At the vdW-DF-cx level, a (11-20)-oriented surface of CdHgAsI (R3m) (d_slab = 6.7 Å) shows a conduction band minimum below the vacuum level of 3.4 eV.

According to PBEsol, a neutral Sb vacancy (5-fold site) in CuZr2Sb3 (P-4m2) (24-atom cell) has a density of states within about 0.4 eV of the Fermi energy of 0.657 states/eV per atom.

At the RPBE level, tin on the niobium site in ordered LiTa0.5Nb0.5O3 (R3) (1 in every 4 substituted) shows a total spin magnetic moment of the cell of 1 μ_B and a highest spin magnetic moment among all atomic sites of 0.177 μ_B.

According to LDA, phosphorus on the selenium site (next to 3 Cd and 1 Hg) in ordered Cd0.4Hg0.6Se0.4Te0.6 (Cm) (1 in every 6 substituted) has a computed occupied-unoccupied gap of 0.000 eV.

Experimentally, Pd3Fe (Pm-3m) has an ordered moment of 3 μB (for Fe, atomically ordered, neutron diffraction). According to LDA (VWN), L12 Pd3Fe (Pm-3m) has a density of states within about 0.2 eV of the Fermi energy of 1.033 states/eV per atom, a mean magnitude of the group velocity on the Fermi surface of 2.795 10⁵ m/s, a spin polarization near the Fermi level of -48.21 % and a highest spin magnetic moment among all atomic sites of 3.222 μ_B.

In experiments on bulk WB (β, orthorhombic Bf CrB-type, Cmcm), the band gap is 0 eV (metallic, no gap). At the r2SCAN level, a (001)-oriented surface of beta-WB (d_slab = 6.2 Å) shows a computed band gap E_g of 0.0 eV.

According to PBE, KFe2As2 (I4/mmm) has a net magnetic moment μ of 0.3 μB/atom.

In experiments on IrO2 (P42/mnm), the volume is 10.68 Å³/atom (diffraction). According to BLYP, IrO2 (P4_2/mnm) has a volume per atom of 11 Å³/atom.

According to PET-OMAD-S+D3(BJ) (machine-learned potential), ordered AlP0.6As0.4 (R3m) has an elastic stiffness constant C44 of 34.16 GPa, a Poisson's ratio (Hill) of 0.291, a Vickers hardness predicted by an empirical model of 5.940 GPa, a longitudinal sound speed in the polycrystalline material of 6.660 km/s, a polycrystalline shear wave velocity of 3.616 km/s and a Debye temperature Θ_D from the average sound velocity of 436.4 K.

According to PBE, Fe2SbAsS2 (Pc) has an enthalpy of formation of -0.4 eV atom⁻¹.

At the PBE+D3(BJ) level, a two-dimensional crystal of δ-GaSe (3-layer) shows a mean distance to the closest neighbouring atom of 2.468 angstrom, a vertical distance between the top and bottom atoms of 20.77 angstrom and an avg. interlayer spacing of 7.967 angstrom.

According to PBEsol, a (001)-oriented surface of Ti6GaAl5 (C2/m) (d_slab = 17.8 Å) has a computed band gap E_g of 0.0 eV.

According to r2SCAN, the (110) surface of cubic BAs (F-43m) (5.1 Å film) has a mean distance to the closest neighbouring atom of 2.042 angstrom, a film thickness t from the outermost nuclear positions of 3.780 angstrom and a closest atom–atom distance of 2.028 angstrom.

According to MEAM (force field), a (001)-oriented surface of rock salt TiN (Fm-3m) (d_slab = 16.8 Å) has a surface formation energy of 1.8 J m-2.

At the PBE+D3(BJ) level, a (010)-oriented surface of ordered Ga0.75Al0.25As (Cm) (d_slab = 4.1 Å) shows a conduction band minimum below the vacuum level of 3.7 eV.

At the r2SCAN level, a (0001) slab of Ge3N4 (t ≈ 8 Å, outermost N atoms replaced with P) shows an E_vac − E_VBM of 6.0 eV.

At the SevenNet-0 (machine-learned potential) level, MoGeSi (I4mm) shows a shear modulus (VRH average) of 54.04 GPa, a Young's modulus (Voigt–Reuss–Hill average) of 148.1 GPa, an elastic stiffness constant C11 of 240.9 GPa, an elastic stiffness constant C12 of 151.1 GPa, an elastic stiffness constant C13 of 149.3 GPa and an elastic stiffness constant C33 of 358.1 GPa.

According to r2SCAN, Mg4AsBr3Cl2 (P-62m) has a D_calc of 3.035 g/cm³, a mean distance to the closest neighbouring atom of 2.562 angstrom, a cell length a of 7.494 angstrom, a lattice parameter c of 5.431 angstrom, a mean nearest-neighbour (NN) distance of chlorine for a coordination number of 3 of 2.487 angstrom and a mean nearest-neighbour (NN) distance of bromine for a coordination number of 3 of 2.702 angstrom.

According to SevenNet-0 (machine-learned potential), SnGe2O6 (C2/c) has a volume per atom of 14 Å³/atom.

According to PET-OMAD-S (machine-learned potential), ordered Ga0.5Al0.5Sb (Cm) has a volume per atom of 29 Å³/atom.

At the LDA level, ordered Hf0.5Ti0.5NBr0.5Cl0.5 (Pm) (remark: doubtful) shows a hole eff. mass (directional harmonic avg.) of 0.433 m₀.

According to TPSS, ordered K0.5Rb0.5H (P4/mmm) (remark: doubtful: it includes the strain energy of another functional's geometry) has a mixing enthalpy with respect to Fm-3m RbH and Fm-3m KH of 8.471 meV/atom.

According to LDA, a two-dimensional crystal of CNH6F (R3m) (3-layer) (remark: doubtful) has a conduction band minimum below the vacuum level of 7.2 eV.

According to PBE+U, a (100)-oriented surface of rutile CoF2 (d_slab = 9.2 Å) (remark: doubtful: it includes the strain energy of another functional's geometry) has a surface formation energy of 0.6 J m-2.

According to HSE06@PBE, a (11-20)-oriented surface of ordered Cd0.5Hg0.5S (R3m) (d_slab = 8.3 Å) has an E_vac − E_VBM of 6.4 eV.

At the PBE level, ordered Ta0.5Nb0.5As0.5P0.5 (Pc) shows a cell length a of 4.826 angstrom, a b of 4.818 angstrom, a lattice parameter c of 6.261 angstrom and a conventional-cell β of 112.6 °.

At the LDA level, ScTi3N4 (Pm-3m) shows a mixing enthalpy with respect to Fm-3m ScN and Fm-3m TiN of 25.90 meV/atom.

At the PBE level, a (11-20)-oriented surface of ordered FeSe0.5Te0.5 (P-6m2) (d_slab = 3.9 Å) shows an electron work function of 4.2 eV.

At the revPBE level, a (010)-oriented surface of Y3AlO6 (Cm) (d_slab = 3.5 Å) (remark: doubtful: it includes the strain energy of another functional's geometry) shows a surface formation energy of 0.8 J m-2.

At the PBEsol level, ordered Ge0.75Si0.25 (P3m1) shows a cell length a of 3.966 angstrom and a lattice parameter c of 13.01 angstrom.

According to r2SCAN, a (001)-oriented surface of ST12 Ge (H-terminated 7.0 Å slab) has an E_vac − E_VBM of 5.4 eV.

At the r2SCAN+rVV10 level, SnPbGe2Se4 (Pm) shows a hole eff. mass (directional harmonic avg.) of 0.379 m₀.